First-principles data

Task: estimate the LDA result for LaYO3 [P3m1].
Answer: calculated band gap 3.95 eV

Task: estimate the mBJ result for TiHfPb2O6 [#99] (remark: doubtful).
Answer: mean electron effective mass 1.41 m_e

Task: estimate the PBEsol result for chalcopyrite zinc silicon diarsenide [#122] (remark: doubtful).
Answer: mean electronic relative permittivity 13.07 and long-wavelength refractive index (mean over directions) 3.615
Experimentally, ZnSiAs2 (I-42d) has an electronic permittivity of 10.308 (in the basal plane) and a refractive index of 3.19 (chalcopyrite, at 10600 nm).

Task: estimate the PBEsol result for Al3GaN4 [#6] (strained +2.4% in shear between [100] and [010]).
Answer: calculated smallest direct gap 3.408 eV
In experiments on Al0.75Ga0.25N (alloy, wurtzite, P63mc), the band gap is 5.25 eV (film, 300 K, deep-UV photoluminescence).

Task: estimate the WC result for paraelectric lithium metaniobate (remark: doubtful: it includes the strain energy of another functional's geometry).
Answer: formation energy -2.62 eV/atom
Experimentally, LiNbO3 (rhombohedral, R3c) has a formation enthalpy of -1342 kJ/mol (powder, 298 K, oxide melt solution calorimetry with thermochemical cycle).

Task: estimate the PBE result for NiPdCo [#156] (-1% biaxial strain parallel to (11-20)).
Answer: strain normal to the (11-20) plane 0.819 %

Task: estimate the GFN1-xTB (tight binding) result for SnSi7 [#160] (-1% biaxial strain parallel to (0001)).
Answer: volume 22.7 Å³/atom

Q: What does PBEsol give for barium boride (BaB6) [#221] (remark: without LO-TO splitting)?
A: The highest zone-center phonon frequency is 1128 cm-1.

Q: What does PBE+D3(BJ) give for CdI2-type stannic selenide (strained +4.5% in shear between [1-100] and [11-20])?
A: The calculated band gap is 0.15 eV.
Measurements on unstrained SnSe2 (P-3m1) find a band gap of 1.05 eV (approximate value).

Q: What does PBE give for Pr3Mn7C2 [P-3m1]?
A: The lattice constant a is 5.354 Å and the lattice constant c is 14.54 Å.

Q: What does PBE+D3(BJ) give for W3MoS8 [P-6m2]?
A: The volume is 17.4 Å³/atom.

Task: estimate the LAK result for fcc metallic silver (pressure: 3 GPa).
Answer: density of states within about 0.2 eV of the Fermi level 0.269 states/eV per atom, mean Fermi velocity 14.49 10⁵ m/s, Drude plasma energy (mean over directions) 9.091 eV and resistivity times mean free path, ρλ (mean over directions) 8.886 10⁻¹⁶ Ω m²
In experiments on Ag (Fm-3m) at ambient pressure, the plasma energy is 9.1 eV (Drude, interband term separate).

Task: estimate the revPBE result for Nb2TaN3 [#164].
Answer: density of states within about 0.2 eV of the Fermi level 0.453 states/eV per atom

Q: What does PBEsol give for SnZnAu2Te4 [#121]?
A: The formation energy is -0.11 eV/atom.

Q: What does SevenNet-0 (machine-learned potential) give for CuCo [#187]?
A: The elastic constant C44 is 37.56 GPa, the Poisson's ratio (Hill average) is 0.349, the longitudinal speed of sound in a polycrystal is 4.828 km/s, the transverse speed of sound in a polycrystal is 2.326 km/s and the elastic Debye temperature is 345.5 K.

Q: What does PBEsol give for Ti2TaHfO8 [#47] (+1% biaxial strain parallel to (001))?
A: The density of states within about 0.4 eV of the Fermi level is 0.448 states/eV per atom, the spin polarisation near the Fermi level is 29.29 %, the largest spin moment on one atom is 0.383 μB, the energy relative to the unstrained cell is 3.683 meV/atom and the mean in-plane stress, positive in tension is 5.475 GPa.